Within HSE06@PBE, a C-for-N substitution (C(N)) (site 1 of 2) in β-Ge₃N₄ (x_C = 6.25%) is found to have a calculated energy gap between occupied and unoccupied states of 2.043 eV, a net spin magnetization integrated over the cell of 1 Bohr magnetons and a largest on-site spin moment of 0.245 Bohr magnetons.

Neutral In on the Ga site (In(Ga)) in indium gallium zinc oxide InGaZnO₄ (space group No. 160) (periodic cell with 28 atoms) was studied in PBE, where its mean outward relaxation of the nearest neighbours around the defect equals 0.126 angstrom and its maximum host-atom displacement equals 0.154 angstrom.

The (001) surface of B20 CoSi (space group P213) (6.6 Å film) was studied in PBE, where its work function φ equals 4.41 eV. As measured, CoSi (P213) has a work function of 4.87 eV (polycrystal).

Within HSE06@PBE, the (001) surface plane of rocksalt BaO (space group No. 225) (thickness t = 11.2 Å) is found to have a calculated band-gap energy of 3.30 eV. In the lab, bulk BaO (Fm-3m) shows a band gap of 4.2 eV (single crystal).

Within PBE, the (11-20) surface of CuPt-ordered In2AsSb (space group R3m) (4.5 Å film) is found to have an ionization potential (IP) of 4.82 eV.

The (11-20) surface of MgZnTe2 (space group P3m1) (6.6 Å film) was studied in WC, where its calculated lowest direct band-gap energy E_dir equals 2.395 eV.

An atomically thin sheet of bulk Janus 3R-MoSSe (3 ML) was studied in HSE06 (remark: doubtful), where its electron affinity (EA) equals 5.29 eV.

A (001)-oriented slab of GeO₂ (approximately 11 Å thick, with Se on the outermost O sites) was studied in PBE, where its calculated lowest direct band-gap energy E_dir equals 1.247 eV.

SnGe₂SiO₈ (space group No. 6) was studied in TASK, where its orientationally averaged effective hole mass (harmonic average) equals 1.458 m_e.

Within optB88-vdW, HfZr3N4 (space group Cmmm) is found to have an electronic density of states near the Fermi level (within about 0.4 eV) of 0.326 states/eV per atom.

Within LDA, Zn₄GeSiO₈ (space group No. 82) is found to have a calculated largest spacing between adjacent energy levels near the Fermi level of 2.124 eV and a calculated energy gap between occupied and unoccupied states of 2.124 eV.

Within rev-vdW-DF2, an atomically thin sheet of tungsten molybdenum telluride WMoTe₄ (space group No. 51) (3 ML) is found to have a calculated band-gap energy of 0.89 eV.

Within AM05, a neutral N vacancy in zinc-blende GaN (space group F-43m) (32-atom cell) (remark: doubtful) is found to have a net spin magnetization integrated over the cell of 0.352 Bohr magnetons and a largest on-site spin moment of 0.040 Bohr magnetons.

The (110) surface plane of nickel silicide Ni₂Si (space group No. 225) (thickness t = 9.4 Å) was studied in PBE, where its average distance from each atom to its closest neighbor equals 2.279 angstrom, its separation of the film's two opposite outermost atomic planes equals 7.640 angstrom and its shortest nearest-neighbor distance equals 2.255 angstrom.

A Si-for-P substitution (Si(P)) (next to 3 Al and 1 In) in Al₃InP₂As₂ (space group No. 6) (biaxial ε_∥ = +2.4% in (001) (parent hex. {0001}), 1/8 substitution) was studied in PBE (remark: doubtful: the moment doesn't fit the electron count, so bands are partly filled on this k-mesh), where its calculated largest spacing between adjacent energy levels near the Fermi level equals 1.000 eV and its calculated energy gap between occupied and unoccupied states equals 0.000 eV.

Within r2SCAN+rVV10, Sb substituting for Te in Sn2S2SeTe (space group P3m1) (under -0.75% of biaxial strain in the (0001) plane (on the ordered crystal's own axes), 1 in 4) is found to have an electronic density of states near the Fermi level (within about 0.4 eV) of 0.232 states/eV per atom.

wurtzite InP (space group P63mc) was studied in PBE, where its calculated lowest direct band-gap energy E_dir equals 0.535 eV. In the lab, InP (P63mc) shows a band gap of 1.42 eV (nanostructure, 300 K, photoluminescence).

Within PBEsol, the calcium magnesium oxide CaMgO₄ (space group No. 14) is found to have a K_0 of 113 GPa.

An Ag-for-Ru substitution (Ag(Ru)) (site 1 of 2) in WMoRu₆ intermetallic (space group No. 187) (x_Ag = 5.56%) was studied in LAK, where its electronic density of states near the Fermi level (within about 0.4 eV) equals 0.835 states/eV per atom.

The (001) surface of perovskite BaZrS3 (space group Pnma) (3.5 Å film) was studied in PBE, where its surface energy γ equals 0.78 J/m^2.

Within PBE, a (111)-oriented slab of Sc₃In intermetallic (approximately 8 Å thick, with Cd on the outermost In sites) is found to have an electronic density of states near the Fermi level (within about 0.2 eV) of 1.650 states/eV per atom.

The (010) surface plane of Hg₂SSe (space group No. 8) (thickness t = 8.5 Å) was studied in PBE (remark: doubtful: it includes the strain energy of another functional's geometry), where its surface energy γ equals 0.10 J/m^2.

The (112̄0) surface plane of wurtzite CdS (space group No. 186) (thickness t = 8.4 Å) was studied in r2SCAN, where its ionization potential (IP) equals 6.38 eV. Experimentally, CdS (P63mc) has an ionisation energy of 7.26 eV (photoemission).

Within PBEsol, the (11-20) surface of InGaNAs (space group P3m1) (5.6 Å film) is found to have an average distance from each atom to its closest neighbor of 2.074 angstrom, a separation of the film's two opposite outermost atomic planes of 4.571 angstrom and a shortest nearest-neighbor distance of 1.846 angstrom.

A C-for-N substitution (C(N)) (site 2 of 4) in gallium aluminum nitride GaAl₃N₄ (space group No. 6) (substituted fraction x = 1/16) was studied in r2SCAN, where its substitution energy equals 4.50 eV.

A neutral Ga vacancy (site 2 of 2) in Al3InGa2N6 (space group P1) (36-atom cell) was studied in PBE, where its mean outward relaxation of the nearest neighbours around the defect equals 0.264 angstrom and its maximum host-atom displacement equals 0.292 angstrom.

Within LDA, the tungsten aluminum carbide W₃AlC₂ (space group No. 194) is found to have a lattice parameter along the a axis of 3.031 angstrom and a c of 18.38 angstrom.

Within PBEsol, Pd₈Ba₄P₃NSb₄ (space group No. 107) (remark: doubtful) is found to have an electronic density of states near the Fermi level (within about 0.4 eV) of 0.429 states/eV per atom.

A neutral Si vacancy defect (Vac(Si)) (4-fold site) in ZnSiO₃ (space group No. 8) (periodic cell with 30 atoms) was studied in r2SCAN, where its net spin magnetization integrated over the cell equals 4 Bohr magnetons and its largest on-site spin moment equals 0.611 Bohr magnetons.

the cobalt nickel silicide CoNiSi₂ (space group No. 26) was studied in PBEsol, where its lattice parameter along the a axis equals 3.105 angstrom, its cell parameter along the b axis equals 5.750 angstrom, its c equals 5.194 angstrom, its density equals 6.224 g/cm^3, its average distance from each atom to its closest neighbor equals 2.256 angstrom and its shortest nearest-neighbor distance equals 2.240 angstrom.

Within r2SCAN+D3(BJ)-ATM, a Ga-for-Si substitution (Ga(Si)) in GeSi₂C₂Sn (space group No. 8) (substituted fraction x = 1/10) is found to have a substitution energy of 0.36 eV.

Within PBE+D3(BJ), a sheet of NbS2 (space group R-3m) (1 layer) is found to have an electronic density of states near the Fermi level (within about 0.2 eV) of 0.600 states/eV per atom.